PBEsol predicts that TiGeO4 (#12) has a formation enthalpy of -2.40 eV atom⁻¹.
Experiment gives AlN (P63mc) at ambient pressure a refractive index of 2.15 (infrared). HSE06+BSE gives AlN (#160) (at 2.5 GPa) an index of refraction n at a wavelength of 589 nm accounting for electron-hole attraction of 2.167.
BEEF-vdW gives BaNiPF (#129) (+1.6% biaxial strain in the (001) plane) a theoretical band-gap energy of 0.00 eV.
PBEsol gives Be2CdZnSe4 (#38) a formation enthalpy of -0.65 eV atom⁻¹.
HSE06+D3(BJ) predicts that Li2ReCl6 (#148) has a c44 of 6.55 GPa, a largest atomic spin magnetic moment of 2.115 μ_B and a Hill-averaged Poisson ratio of 0.250.
r2SCAN gives In2AlN2As (#156) (remark: without LO-TO splitting) a highest Γ-point phonon frequency of 731 cm-1.
WC predicts that ordered Pd4Sn0.5Ge0.5 (#12) has a formation enthalpy of -0.23 eV atom⁻¹.
OFR2 gives Ga4Cd (#12) (remark: doubtful: it relaxed to a cell whose proportions differ from the given one's by over 8%) a density of states N(E) averaged over approximately E_F ± 0.2 eV of 0.303 states/eV per atom.
As measured, V2CGe (P63/mmc) at ambient pressure has a resistivity of 21 μΩ cm (295 K). r2SCAN gives V2CGe MAX phase (at 9 GPa) a basal-plane resistivity due to electron-phonon scattering at 300 K of 23.88 micro-ohm cm, a phonon contribution to the c-axis resistivity at 300 K of 22.86 micro-ohm cm, a total EPC strength λ of 0.415 and an electron MFP at 300 K of 5.598 nm.
PBEsol on HSE06 bands + spin-orbit coupling gives SrAlSnH (P3m1) a directionally averaged hole mobility at 300 K of 636.0 cm²/Vs and a μ_h in the basal plane at 300 K of 865.8 cm²/Vs.
SCAN+rVV10 predicts that CdI2-type HfSe2 has a volume per atom of 25.0 Å^3/atom.
HSE06 gives BaZnOSe (P3m1) (on the lattice of BaZnOTe) a theoretical smallest valence-to-conduction band gap at the same k-point of 2.476 eV.